Formula; Symmetry; Case; Method; Remark; Result; experiment
magnesium zinc tungsten oxide MgZn3W4O16; P2; -; r2SCAN meta-GGA; without LO-TO splitting; highest zone-center phonon frequency 909 cm⁻¹; -
tetragonal SiS2; -; -; PET-MAD-S 1.6 (machine-learned potential); -; volume 22 Å³ per atom; volume = 21.34 Å³/atom (diffraction)
rubidium indium bismuth iodide Rb2InBiI6; R3; -; HSE06 hybrid DFT; -; mean electron effective mass 0.29 electron masses; -
RhAg2Zn4; I4/mmm; -; r2SCAN meta-GGA; -; volume 16 Å³ per atom; -
scandium silver oxide ScAgO2; P63/mmc; +1% equibiaxial strain in (0001), other strain components zero; PET-OMAD-S (machine-learned potential); -; "energy relative to the unstrained cell 2.259 meV/atom; mean in-plane stress, positive in tension 2.614 GPa"; -
W3MoSe2Te6; P3m1; +1.2% uniaxial strain along [1-100]; rVV10; without LO-TO splitting; highest zone-center phonon frequency 275 cm⁻¹; -
magnesium cadmium zinc oxide MgCdZn5O7; R3m; -; r2SCAN+D3(BJ); -; computed band gap 0.9 eV; -
Zn-Pd compound ZnPd3; I4/mmm; -; r2SCAN meta-GGA; -; volume 15 Å³ per atom; -
rubidium zinc bismuth fluoride RbZnBiF6; P312; -; r2SCAN0; -; computed smallest direct gap 7.151 eV; -
CdSiPAs; I212121; -; r2SCAN meta-GGA; -; "density 4.537 g/cm³; mean distance to the nearest neighbour 2.369 Å; lattice constant a 5.763 Å; lattice constant b 5.843 Å; lattice constant c 10.71 Å; mean distance from the Cd site to its 4 nearest neighbours 2.608 Å"; -
Ba2SbAsO7; Imma; -; r2SCAN meta-GGA; -; "mean electronic relative permittivity 4.194; long-wavelength refractive index (mean over directions) 2.048"; -
Zr4CN3; R-3m; -; HSE06 hybrid DFT; -; computed band gap 0.0 eV; -